| crystal | space group | system | theory | volume per atom [Å³/atom] | experimental value |
|---|---|---|---|---|---|
| trigonal In₃As₂Sb | P3m1, No. 156 | - | PET-OMat-S (machine-learned potential) | 31.9 | - |
| t-zirconium(IV) oxide | - | - | DFT-PBE | 11.6 | volume 11.13 Å³/atom (diffraction) |
| Hf3Ti2N5 | R-3m | -1% uniaxial strain along [0001] | PET-OMAD-S (machine-learned potential) | 10.5 | - |
| orthorhombic LiGe₃P₃ | Pmc2₁, No. 26 | - | DFT-PBE | 21.1 | - |
| monoclinic ordered Hf₀.₅Zr₀.₅Se₂ | Pc, No. 7 | (010)-plane biaxial strain: -2% | DFT-PBE | 22.7 | - |
| rhombohedral HfWC₂ | R3̄m, No. 166 | - | DFT-r2SCAN | 11.2 | - |
| alpha-gallium mononitride | - | - | DFT-r2SCAN | 11.4 | volume 11.52 Å³/atom (diffraction) |
| beta-cristobalite SiO2 | I-42d | at 7.5 GPa | PET-OMat-S (machine-learned potential) | 12.3 | SiO2 (P3121) at ambient pressure: volume 12.58 Å³/atom (diffraction) |